Computed values

- trigonal ordered ZnSe$_{0.5}$Te$_{0.5}$ (P3m1, #156), point defect I$_{Te}$, sublattice concentration 1/9: GGA-PBEsol length of lattice vector a 4.161 Å, c lattice constant 6.797 Å, average nearest-neighbor distance at the 4-coordinate dopant site 2.809 Å, per-atom volume change ΔV/V$_0$ 1.480 %
- cubic Ti-Fe compound TiFe (Pm$\bar{3}$m, #221): PET-OMat-S (machine-learned potential) atomic volume 12.9 Å³ per atom [experimental value: volume = 13.18 Å³/atom (diffraction)]
- GaAlAsP (I212121): GFN1-xTB (tight binding) largest normal-mode wavenumber at the simulation cell's Brillouin-zone center 393.8 cm⁻¹, energy of mixing ΔE$_{mix}$ (reference states: GaAlP$_2$ and GaAlAs$_2$, both in space group P$\bar{4}$m2) -26.95 meV per atom
- (110) cubic Pd-Au compound PdAu surface (Pm$\bar{3}$m, #221), 11.4-Å-thick slab: GGA-PBE WF 5.29 eV
- triclinic W-Mo compound W$_6$Mo (P$\bar{1}$, #2): GGA-PBE atomic volume 16.1 Å³ per atom
- orthorhombic silicon(IV) selenide, neutral point defect V$_{Se}$, 36-atom simulation cell, +1.5% equibiaxial strain parallel to (100): PBE0@PBE calculated width of the largest electronic gap close to E$_F$ 3.142 eV, calculated energy gap between occupied and unoccupied states 3.142 eV [experimental value: undoped SiSe2 (phase not stated): band gap = 2.4 eV]
- CsK3Cl4 (R-3m), (11-20) surface, 9.2 Å film: GGA-PBE specific surface energy 0.21 J m-2
- monoclinic PtSSe$_3$Sn (Pm, #6), freestanding sheet, 4-layer slab: LDA (remark: doubtful) electron affinity 4.84 eV